Simulation summary

Ca2TiO4 [#139] was studied in r²SCAN, where its volume per atom equals 12.4 Å3/atom.
MnNi4Ga3 [P4/mmm] was studied in r²SCAN, where its largest site-resolved magnetic moment equals 3.73 μ_B, its saturation magnetization equals 0.00 T, its Fermi-level spin polarization magnitude equals 0.00 % and its E(lowest non-FM order) − E(FM) equals -11 meV per magnetic atom.
The (101) face of ZrIr [#63] was studied in r²SCAN, where its surface energy per unit area equals 1.87 J/m².
GeSi7 [P1] was studied in r²SCAN, where its magnetic moment per atom equals 0.00 μ_B/atom.
Within r2SCANh, SrMn2As2 [#139] is found to have a volume per atom of 22.4 Å3/atom.
In experiments on YH2 (Fm-3m), the shear modulus is 56.6 GPa (polycrystal, resonant ultrasound spectroscopy) and the Young's modulus is 139 GPa (polycrystal, resonant ultrasound spectroscopy). δ-YH2 [Fm-3m] was studied in r²SCAN, where its shear elastic modulus equals 58 GPa and its Young modulus equals 143 GPa.
Within r²SCAN, Ti2Pd2Au [#63] is found to have a shear elastic modulus of 57.2 GPa and a Young modulus of 154 GPa.
Ba2MgH6 [#164] was studied in r²SCAN, where its enthalpy of formation equals -0.57 eV per atom.
Th3SiBi2 [#70] was studied in r²SCAN, where its enthalpy of formation equals -0.81 eV per atom.
Within r²SCAN, Mn2CoB2 [#127] is found to have a mass per unit volume of 6.97 g/cm^3, a signed distance to the hull of all other phases (positive above) of 9 meV atom⁻¹, a cohesive energy of 5.12 eV per atom and a density of states at the Fermi level of 0.34 per eV per atom.
β-Ti3Au [Pm-3n] (no spin) was studied in r²SCAN, where its mass per unit volume equals 8.61 g/cm^3, its cohesive energy equals 4.75 eV per atom and its density of states at the Fermi level equals 0.859 per eV per atom.
Within r2SCAN+rVV10, the (021) face of SF6 [#12] is found to have a surface energy per unit area of 0.12 J/m².